Q: What does LDA give for Mo2Pt2Se5Te3 in P3m1, no. 156 (remark: doubtful: it includes the strain energy of another functional's geometry)?
A: The E_f is -0.21 eV atom⁻¹.

Q: What does LDA give for Ca2CuRh3 in R-3m, no. 166 (remark: doubtful: it includes the strain energy of another functional's geometry)?
A: The E_f is -0.38 eV atom⁻¹.

Q: What does r²SCAN+rVV10 give for RbTlAg2Te2 in P-3m1, no. 164 (remark: doubtful: it includes the strain energy of another functional's geometry)?
A: The E_f is -0.49 eV atom⁻¹.

Q: What does MACE-MPA-0 (machine-learned potential) give for MgSc2Ni in P4/mmm, no. 123?
A: The E_f is -0.28 eV atom⁻¹.

Task: estimate the PBEsol result for InAl5NAs5 in P3m1, no. 156.
Answer: E_f -0.26 eV atom⁻¹

Q: What does PBEsol give for BeCd5S2Te4 in P3m1, no. 156?
A: The E_f is -0.41 eV atom⁻¹.

Q: What does PBEsol give for Be4OsGe in F-43m, no. 216?
A: The E_f is -0.20 eV atom⁻¹.

Q: What does optPBE-vdW give for Y3ScS4 in Pm-3m, no. 221?
A: The E_f is -2.13 eV atom⁻¹.

Q: What does PET-MAD-S 1.6 (machine-learned potential) give for Sb5Ga3N4As4 in R3m, no. 160?
A: The E_f is 0.32 eV atom⁻¹.

Task: estimate the r²SCAN result for FePt3Mg2 in P4/mmm.
Answer: E_f -0.65 eV atom⁻¹

Task: estimate the PBEsol+D3 result for SrCaSn2O6 in P4/mmm, no. 123.
Answer: E_f -2.29 eV atom⁻¹

Task: estimate the PET-OMat-S (machine-learned potential) result for SrIr2B2 in Fddd.
Answer: E_f -0.59 eV atom⁻¹

Task: estimate the PET-OMat-S (machine-learned potential) result for Ni9ZnSn2 in P4/mmm, no. 123.
Answer: E_f -0.15 eV atom⁻¹

Task: estimate the PBEsol result for ErSnO in P4/nmm.
Answer: E_f -2.14 eV atom⁻¹

Task: estimate the MS0 result for tetragonal strontium hafnate in I4/mcm, no. 140.
Answer: E_f -3.59 eV atom⁻¹
Measurements on SrHfO3 (Pnma) find a formation enthalpy of -1784 kJ/mol (298 K, Kubaschewski's thermochemical tables).

Task: estimate the LDA result for Sr2ZnO2Cl2 in C2/m, no. 12 (remark: doubtful: it includes the strain energy of another functional's geometry).
Answer: E_f -2.53 eV atom⁻¹

Q: What does r²SCAN-L give for SnPt2S3Se3 in Cm, no. 8 (remark: doubtful: it includes the strain energy of another functional's geometry)?
A: The E_f is -0.45 eV atom⁻¹.

Q: What does SevenNet-0 (machine-learned potential) give for strontium pyroniobate in C2/m, no. 12?
A: The E_f is -2.87 eV atom⁻¹.

Q: What does MACE-MPA-0 (machine-learned potential) give for Zr3NbMg2C2 in P-3m1, no. 164 (P3m1 order with 0% unlike pairs)?
A: The E_f is -0.44 eV atom⁻¹.

Task: estimate the PET-OMat-S (machine-learned potential) result for MgCoNi2B in P4/mmm, no. 123.
Answer: E_f -0.22 eV atom⁻¹

Task: estimate the MACE-MPA-0 (machine-learned potential) result for RbIrPO6 in P312, no. 149.
Answer: E_f -1.54 eV atom⁻¹

Task: estimate the PBEsol result for SrHfGe2O6 in F-43m.
Answer: E_f -2.32 eV atom⁻¹

Q: What does SevenNet-l3i5 (machine-learned potential) give for Fe9Se8 in Fm-3m?
A: The E_f is -0.15 eV atom⁻¹.

Q: What does WC give for InWN3 in Pmc21 (remark: doubtful: it includes the strain energy of another functional's geometry)?
A: The E_f is -0.24 eV atom⁻¹.